Computed values

compound & space group & system & expt. & theory & remark & result \\
\hline
PdAuCu$_{3}$ & C2/c, no. 15 & - & - & r2SCAN+rVV10 & - & E$_{f}$ -0.10 eV per atom \\
C6H10N4O & P-1 & at 1 GPa & - & HSE06+D3 & - & calculated energy gap 5.05 eV \\
monoclinic Cu2ZnGeS3Te & Cm, no. 8 & - & - & DFT-HSE06 & - & calculated energy gap 1.18 eV \\
C$_{8}$H$_{14}$O$_{4}$ & P1, no. 1 & -0.5% biaxial strain in the (010) plane & - & rVV10 & doubtful: the cell may not be fully relaxed & CBM effective mass 6.47 m0 \\
carbon dioxide & P4$_{2}$/mnm, no. 136 & at 3 GPa & CO2 (alpha-CO2 (cubic), Pa-3): highest zone-centre phonon 2344 cm⁻¹ (film, 65 K, infrared transmission spectroscopy) & DFT (LDA) & without LO-TO splitting & highest phonon wavenumber at q = 0 (without LO–TO splitting) 2373 cm-1 \\
Ga$_{4}$SbAs$_{3}$ & Cm, no. 8 & -1.5% uniaxial strain along [001] & - & DFT-r2SCAN & - & strain-induced change in total energy 1.940 meV/atom; axial stress under uniaxial loading (tensile positive) -1.716 GPa \\
orthorhombic tridymite (silica) & C222$_{1}$, no. 20 & +1% uniaxial strain along [100] & SiO2 (amorphous): electron mass 0.5 m_e (film, tunnelling effective mass, thermally grown thin oxide, Fowler-Nordheim tunnelling) & DFT-r2SCAN & - & CBM effective mass 0.56 m0 \\
La$_{4}$SiGeBr$_{4}$ & P2/m, no. 10 & +3.6% shear strain between [100] and [010] & - & B1WC & - & calculated energy gap 0.87 eV \\
Sn$_{5}$SSe$_{3}$Te & I4mm, no. 107 & +2% uniaxial strain along [001] & - & DFT-r2SCAN & - & calculated minimum direct energy gap 0.339 eV \\
ZrSeTe & I2$_{1}$2$_{1}$2$_{1}$, no. 24 & +0.5% uniaxial strain along [010] & - & DFT-HSE06 & - & photon energy at which the absorption coefficient reaches 10 μm⁻¹ 2.341 eV; R(589 nm) 26.09 %; real part of the complex refractive index at 589 nm 3.085; extinction coefficient at 589 nm 0.101; real part of the complex refractive index at 193 nm 1.434; extinction coefficient at 193 nm 1.294 \\
silicon monotelluride & Cmc2$_{1}$, no. 36 & - & - & r2SCAN+rVV10 & - & CBM effective mass 0.23 m0 \\
WVO$_{4}$ & I4$_{1}$md, no. 109 & +3% uniaxial strain along [100] & - & DFT-r2SCAN & - & volume per atom 10.6 Å³/atom \\
V$_{6}$GeSi & Pm$\bar{3}$, no. 200 & at 6 GPa & - & PET-OMat-S (machine-learned potential) & - & volume per atom 12.8 Å³/atom \\
Ta$_{8}$Ge & I4/mmm, no. 139 & - & - & HISS & - & electronic density of states near the Fermi level (within about 0.2 eV) 0.622 states/eV per atom \\
Ta$_{3}$Nb$_{2}$MoC$_{6}$ & P3m1, no. 156 & - & - & SCAN+rVV10 & doubtful: it includes the strain energy of another functional's geometry & E$_{f}$ -0.50 eV per atom \\
TiVSnS$_{6}$ & R3, no. 146 & - & - & r2SCAN+rVV10 & - & a-axis lattice constant 6.087 Å; c 17.05 Å; calculated density 3.732 g/cm3; average nearest-neighbour interatomic distance 2.346 Å \\
MoMn$_{2}$AlB$_{4}$ & Pmmm, no. 47 & - & - & DFT-PBEsol & - & volume per atom 9.0 Å³/atom \\
PuRh2Si2 & I4/mmm & +3% biaxial strain in the (100) plane & - & MACE-MPA-0 (machine-learned potential) & not the ground state & volume per atom 17.3 Å³/atom \\
Mn2HfTeO8 & Cmmm & - & - & DFT-HSE06 & - & calculated energy gap 0.00 eV \\
KSiN$_{5}$O$_{2}$ & P2$_{1}$/c, no. 14 & - & - & MACE-MPA-0 (machine-learned potential) & - & volume per atom 15.3 Å³/atom \\
FeNb2TeS5 & Cm & - & - & MGGAC & doubtful & spin polarization near the Fermi level -26.01 % \\
MgTiBr$_{6}$ & R$\bar{3}$, no. 148 & - & - & DFT-r2SCAN & - & elastic stiffness c13 17.27 GPa; elastic stiffness c33 61.28 GPa; elastic stiffness c44 21.48 GPa; VRH Poisson's ratio 0.207; speed of sound (longitudinal, polycrystalline) 3.499 km/s; S-wave velocity of the polycrystalline material 2.126 km/s \\
tin telluride & I4/mmm, no. 139 & - & SnTe (Fm-3m): volume 31.11 Å³/atom (diffraction) & MS-B86bl & - & volume per atom 33.1 Å³/atom \\
La$_{3}$Ni$_{2}$N$_{3}$P$_{2}$ & I4/mmm, no. 139 & - & - & MACE-MPA-0 (machine-learned potential) & - & E$_{f}$ -1.24 eV per atom \\